Computed values

When the (101) face of TlSe-type InTlTe2 (space group I4/mcm) (10.8 Å thick layer) is calculated with optB88-vdW (remark: doubtful: the cells may differ in a second way, such as a distortion that only some of them made, so their differences needn't come from the stated change), the calculated direct gap E_g,dir is 0.688 eV. When the (010) surface of SrCl2 (space group Pnnm) (6.6 Å film) is calculated with PBEsol, the calculated direct gap E_g,dir is 5.168 eV. Measurements on bulk SrCl2 (Fm-3m) find a band gap of 7.5 eV. We ran LDA on cubic BaCl2 (space group Fm-3m) and found that its calculated direct gap E_g,dir is 5.308 eV. When the (010) surface of Hg2ZnSTe2 (space group Imm2) (4.4 Å film) is calculated with PBEsol, the calculated direct gap E_g,dir is 1.006 eV. When Ga2AsN (space group Cm) is calculated with HSE06@PBE, the calculated direct gap E_g,dir is 1.204 eV. When the (100) face of ferroelectric sodium nitrite (7.1 Å thick layer) is calculated with HSE06@PBE, the calculated direct gap E_g,dir is 4.590 eV. In experiments on bulk NaNO2 (Imm2), the optical gap is 3.14 eV (293 K). When an isolated sheet of sodium tetrachlorobismuthate (space group C2/m) (2-layer-thick film) is calculated with LDA, the calculated direct gap E_g,dir is 2.736 eV. We ran HSE06 on the (001) face of sodium borohydride (space group P4_2/nmc) (8.7 Å thick layer) and found that its calculated direct gap E_g,dir is 6.907 eV. When the (11-20) face of ordered Mg0.2Zn0.8S0.2Se0.8 (space group R3m) (6.1 Å thick layer) is calculated with PBE, the calculated direct gap E_g,dir is 2.125 eV. We ran HSE06@PBE on the (110) face of B1 strontium telluride (11.7 Å thick layer) and found that its calculated direct gap E_g,dir is 2.174 eV. Measurements on bulk SrTe (Fm-3m) find a smallest direct gap of 3.6 eV (optical spectroscopy). When the (100) face of AgO4I (space group I-42m) (13.0 Å thick layer) is calculated with RPBE, the calculated direct gap E_g,dir is 0.394 eV. We ran SCAN on PbZnO2 (space group P2_1/m) and found that its calculated direct gap E_g,dir is 2.148 eV. We ran r2SCAN on the (0001) surface of α-quartz GeO2 (space group P3221) (11.4 Å film) and found that its calculated direct gap E_g,dir is 4.604 eV. When bulk GeO2 (hexagonal, quartz type, P3121) is measured, the band gap is 6.6 eV. When Ga2AlAs2Sb (space group Cm) is calculated with HSE06, the calculated direct gap E_g,dir is 1.125 eV. We ran PBEsol on the (110) face of zinc-blende boron nitride (5.1 Å thick layer) and found that its calculated direct gap E_g,dir is 3.226 eV. Experimentally, BN (hexagonal (layered), P63/mmc) has a smallest direct gap of 6.42 eV (film, 300 K, photocurrent excitation spectroscopy). When ordered Mg0.5Hg0.5S (space group R3m) is calculated with HSE06@PBE, the calculated direct gap E_g,dir is 1.614 eV.